Simulation summary

RbICl2 (R-3m) by DFT-PBEsol -> Debye temperature from elastic wave velocities 122.0 K
Ru3Ir (P-6m2) by DFT (r2SCAN) -> near-Fermi-level density of states (DOS, window half-width ≈ 0.2 eV) 0.737 states/eV per atom, average band velocity magnitude at E_F 6.261 10⁵ m/s, direction-averaged ω_p 8.046 eV, Drude ħω_p (ab-plane component) 8.418 eV, Drude ħω_p (c-axis component) 7.246 eV, orientationally averaged ρλ figure of merit 5.313 10⁻¹⁶ Ω m²
ZrSiC2 (R3m) by mBJ -> harmonic average of the effective mass of holes over crystal directions 0.737 m₀
NbAl (P-3m1) by DFT-PBEsol (remark: without LO-TO splitting) -> ω_max(Γ) 344 cm^-1
GeSiC2 (P-4m2), +1% uniaxial strain along [001], other dimensions held by DFT-PBEsol -> harmonic average of the effective mass of holes over crystal directions 0.411 m₀, energy difference ΔE with respect to the unstrained lattice 1.109 meV atom⁻¹, stress along the uniaxial loading direction (positive for tension) 3.504 GPa
InAlN2 (P3m1) by GW (G0W0@PBE) -> calculated smallest direct gap 1.895 eV; vs experiment: Al0.5In0.5N (alloy, wurtzite, P63mc): optical gap = 2.56 eV (film, sputtered on sapphire, degenerate n-type 10^20-10^21 cm-3, Burstein-Moss shifted)
β-Sn (I41/amd), +0.8% biaxial strain in the (001) plane by DFT (r2SCAN) (remark: doubtful) -> energy difference ΔE with respect to the unstrained lattice 1.071 meV atom⁻¹
HfSiC2 (P3m1), -1.6% biaxial strain in the (0001) plane by DFT-PBEsol -> G_VRH 55.01 GPa, VRH-averaged elastic modulus E 149.9 GPa, c11 304.7 GPa, c12 104.2 GPa, c13 135.8 GPa
L10 NiCu by PET-OMat-S (machine-learned potential) -> cell volume per atom 11.2 Å^3/atom
sphalerite-type CdSe by PET-OMAD-S (machine-learned potential) -> κ_l,avg (300 K) 9.108 W m-1 K-1, direction-averaged lattice contribution to the thermal conductivity at room temperature with every element isotopically pure 9.421 W m-1 K-1; vs experiment: CdSe (wurtzite, P63mc): thermal conductivity = 6.2 W/(m K) (single crystal)
GaAl2BN4 (I-42m) by PET-MAD-S 1.6 (machine-learned potential) -> c44 206.3 GPa, Poisson's ratio from the Hill-averaged bulk and shear moduli 0.225, Vickers hardness predicted by an empirical model 22.76 GPa, longitudinal acoustic velocity (polycrystalline average) 10.01 km s⁻¹, polycrystalline transverse sound velocity 5.962 km s⁻¹, Debye temperature from elastic wave velocities 933.5 K
CdZnTe2 (P-4m2) by DFT-PBE -> cell volume per atom 32.8 Å^3/atom
LiGa (Fd-3m) by PET-OMat-S (machine-learned potential) -> cell volume per atom 15.1 Å^3/atom; vs experiment: volume = 14.54 Å³/atom (diffraction)
AlIn (P4/mmm) by DFT-PBEsol -> near-Fermi-level density of states (DOS, window half-width ≈ 0.4 eV) 0.438 states/eV per atom, max. Γ phonon freq. (computed cell) 192.6 cm^-1
LaAl6 (Pm-3m) by MACE-MPA-0 (machine-learned potential) -> lowest q = 0 optical phonon frequency ν_opt (minus sign if imaginary) -139.8 cm^-1
SnSi3 (P-4m2) by GFN1-xTB (tight binding) -> cell volume per atom 24.1 Å^3/atom